r²SCAN predicts that Hf2Mn2Zn [Immm] (remark: doubtful: a missing or small moment may come from starting with too little spin, or none) has a formation energy per atom of 0.10 eV/atom. r²SCAN gives ScZr5 [Cm] (at 2 GPa) an a of 11.62 Å, a unit-cell parameter b of 3.224 Å, a c-axis length of 7.583 Å, a ρ of 6.018 g/cm3, a mean nearest-neighbour distance of 3.140 Å and a minimum distance from Sc to its nearest neighbors of 3.142 Å. LDA predicts that CdH12TeO9 [R3, #146] has an electron effective mass of 1.50 m₀. PET-OMAD-S (machine-learned potential) gives Al3In4As4Sb3 [R3m, #160] a minimum optical phonon frequency ω_min at the Γ point (imaginary modes negative) of 23.83 cm^-1. MACE-MPA-0 (machine-learned potential) predicts that SrTiNiAs2 (strontium titanium nickel arsenide) [I-4m2, #119] has a Voigt–Reuss–Hill shear modulus of 28.73 GPa, a modulus of elasticity (Hill average) of 75.54 GPa, a C11 of 125.7 GPa, a C12 of 46.51 GPa, a C13 of 45.60 GPa and a C33 of 91.30 GPa. PET-OMat-S (machine-learned potential) gives hexagonal close-packed elemental rubidium a Voigt–Reuss–Hill shear modulus of 1.68 GPa, a modulus of elasticity (Hill average) of 4.23 GPa, a structural energy difference ΔE relative to the bcc phase of -1.60 meV atom⁻¹, a Poisson's ratio (Voigt–Reuss–Hill average) of 0.260, a longitudinal sound speed in the polycrystalline material of 1.823 km/s and a polycrystalline shear wave velocity of 1.038 km/s. Experiment gives Rb (Im-3m) a Poisson's ratio of 0.352 (Voigt-Reuss-Hill average of measured elastic constants) and a longitudinal speed of sound of 1.43 km/s (298 K). Experiment gives Rb (bcc, Im-3m) a shear modulus of 0.91 GPa (298 K), a Young's modulus of 2.35 GPa (300 K, annealed) and a transverse speed of sound of 770 m/s. HSE gives intermetallic Rb2Al2PbSn [P4mm, #99] (+2.25% shear deformation between [110] and [001]) a calculated E_gap of 0.00 eV. rev-vdW-DF2 gives V2GaCl6 [C2/m] a net magnetization of 0.56 μB/atom. PBEsol+D3 predicts that Rb2MgCdF6 [Fm-3m] has a calculated E_gap of 5.07 eV. r²SCAN gives Zn4MgSe2Te3 [R3m, #160] (-1% uniaxial strain parallel to [11-20]) a harmonic average of the effective mass of holes over crystal directions of 0.303 m₀, an E(ε) − E(0) of 0.589 meV atom⁻¹ and a uniaxial normal stress (compression negative) of -0.661 GPa. r²SCAN predicts that Ag6SeO6 [R-3, #148] (under biaxial strain of +2% in the (11-20) plane, other dimensions fixed) has an E(ε) − E(0) of 4.725 meV atom⁻¹ and a mean in-plane normal stress in the tension-positive convention of 2.973 GPa. r²SCAN predicts that Co3PdSiGe3 [Cm, #8] ((100) in-plane biaxial strain of -0.8%) has a DOS within ~0.2 eV of EF of 0.506 states/eV per atom, an E(ε) − E(0) of 1.056 meV atom⁻¹ and a mean in-plane normal stress in the tension-positive convention of -1.659 GPa.